Calculated properties

1. Ca2ZrS2Se2 in #139: r2SCAN lattice constant a 4.906 Å, lattice constant c 15.11 Å, density 3.592 g/cm³, mean distance to the nearest neighbour 2.621 Å, shortest distance from Ca to its first shell of neighbours 2.833 Å, longest distance from Ca to its first shell of neighbours 3.521 Å
2. 1T-GeS2 in P-3m1: PET-OMat-S (machine-learned potential) (remark: doubtful: it includes the strain energy of another functional's geometry) energy relative to the P3121 structure 41.30 meV/atom
3. LaRhPdSbAs in P4/nmm, -4.5% biaxial strain in the (001) plane: PBEsol energy relative to the unstrained cell 42.84 meV/atom, mean in-plane stress, positive in tension -7.297 GPa
4. V4AuAlSi2 in P-6m2: TPSS density of states within about 0.2 eV of the Fermi level 0.789 states/eV per atom
5. copper indium diselenide in #12: PET-OMat-S (machine-learned potential) shear modulus (Hill average) 19.68 GPa, Young's modulus (Hill average) 52.80 GPa, highest zone-centre vibration of the computed cell 258.6 cm⁻¹, energy relative to the R-3m order 8.228 meV/atom, Poisson's ratio (Hill average) 0.342, longitudinal speed of sound in a polycrystal 3.542 km/s; vs measured: CuInSe2 (I-42d): shear modulus 21.81 GPa (polycrystal, 295 K, from pulse-echo speeds of sound), Poisson's ratio 0.35 (polycrystal, 295 K, from pulse-echo speeds of sound), longitudinal speed of sound 4.143 km/s (polycrystal, 295 K, ultrasonic pulse-echo); CuInSe2 (chalcopyrite, I-42d): Young's modulus 68.8 GPa (ultrasound)
6. Ti3Mo4 in #139: EAM (force field) volume 16.3 Å³/atom
7. Ag3Mn3VS8 in R-3m: HISS volume 18.9 Å³/atom
8. Sc2Rh4ZnAl in #166: HSEsol computed band gap 0.00 eV
9. Fe3Cu5 in #10: EAM (force field) volume 11.9 Å³/atom
10. carbon disulphide in #136, at 1 GPa: LDA (remark: doubtful) hole mass (harmonic mean over directions) 0.739 m_e
11. Pt6GaGe in #121, (001) biaxial strain, ε = +1.6%: HISS+SOC computed band gap 0.00 eV
12. ordered CuGa0.5Al0.5O2 in #164, (0001) biaxial strain, ε = -0.8%: r2SCAN computed smallest direct gap 2.638 eV
13. ordered Ga0.5Al0.375In0.125As0.75Sb0.25 in #8, +1.2% uniaxial deformation along [100]: PET-MAD-S 1.6 (machine-learned potential) volume 25.2 Å³/atom
14. CaAgTeBr in #166: LDA (remark: doubtful: it includes the strain energy of another functional's geometry) formation energy -1.31 eV/atom
15. Ba2RuZnO6 in #225: PBEsol+DMFT (remark: not the ground state) largest lasting moment of a d shell in the paramagnet 1.357 μB, largest instantaneous moment of a d shell 2.066 μB, mass enhancement of the quasiparticles 2.040
16. TaW2C in #65: vdW-DF-C09 density of states within about 0.2 eV of the Fermi level 0.627 states/eV per atom, mean Fermi velocity 3.561 10⁵ m/s
17. C6H11AuCl2S3 in #19: HSE06+D3 mean electron effective mass 2.19 m_e
18. Co4Al3Si in #123, at 2.5 GPa: PBEsol+DMFT computed band gap 0.00 eV
19. orthorhombic silicon disulfide, (010) biaxial strain, ε = -4.5%: RS-DDH (remark: doubtful: the result may owe much to the strain of another method's geometry) median energy of the optical transitions 9.601 eV
20. C2As2F12N2Te4 in #14, at 4 GPa: PBEsol computed smallest direct gap 1.364 eV
21. Fe4Ni3Pt2 in #44: EAM (force field) bulk modulus 175 GPa
22. HfMn2As2 in #139: r2SCAN density of states within about 0.2 eV of the Fermi level 0.747 states/eV per atom, shear modulus (Hill average) 60.12 GPa, Young's modulus (Hill average) 162.3 GPa, elastic constant C11 259.3 GPa, elastic constant C12 132.7 GPa, elastic constant C13 137.5 GPa
23. ZrVSi2O7 in #5, AFM stacking of FM (110) layers: mBEEF (remark: doubtful: it includes the strain energy of another functional's geometry) energy relative to the ferromagnetic start 1.69 meV per V atom
24. HfNbGe2 in #187, at 5 GPa: LDA volume 17.7 Å³/atom